First-principles data

Within r2SCAN0, BaNiF4 (Cmc21) is found to have a V/N of 14.4 A^3/atom. In experiments on BaNiF4 (Cmc21), the volume is 14.59 Å³/atom (296 K, diffraction).
Within revPBE+D3, 2MC-Sb5O7I is found to have a V/N of 18.4 A^3/atom. Experiment gives it a volume of 19.20 Å³/atom (diffraction).
Within BLYP, Gd2O3 (Ia-3) is found to have a V/N of 16.5 A^3/atom. Measurements on it find a volume of 15.70 Å³/atom (diffraction).
Within optB86b-vdW, Lu5Sn3 (P63/mcm) is found to have a V/N of 25.8 A^3/atom.
Cu was studied in HSE06+D3, where its V/N equals 11.2 A^3/atom. In experiments on it, the volume is 11.50 Å³/atom (diffraction).
Within DFT-LDA, SeCl4 (C2/c) is found to have a V/N of 24.1 A^3/atom. In experiments on it, the volume is 27.18 Å³/atom (diffraction).
Within B3LYP, RbBa2P5O15 (Pc) is found to have a V/N of 15.9 A^3/atom. Measurements on it find a volume of 14.94 Å³/atom (173 K, diffraction).
Within SCAN, C15 HfV2 (Fd-3m) is found to have a V/N of 16.3 A^3/atom. Experiment gives HfV2 (Fd-3m) a volume of 16.97 Å³/atom (diffraction).
Na2ZnSn2S6 (Fdd2) was studied in BLYP, where its V/N equals 28.5 A^3/atom. In experiments on it, the volume is 25.28 Å³/atom (293 K, diffraction).
tetragonal TlSe (I4/mcm) was studied in r2SCANh, where its V/N equals 29.2 A^3/atom. As measured, it has a volume of 28.02 Å³/atom (diffraction).
Within AFQMC, chalcopyrite ZnGeP2 (I-42d) (on the r2SCAN structure) (remark: in a supercell of 8 atoms, carried to the infinite crystal by the RPA) is found to have a V/N of 19.9 A^3/atom. As measured, ZnGeP2 (I-42d) has a volume of 20.05 Å³/atom (diffraction).
Within r²SCAN, ThSi2-type BaGe2 is found to have a V/N of 28.2 A^3/atom. In the lab, it shows a volume of 27.76 Å³/atom (diffraction).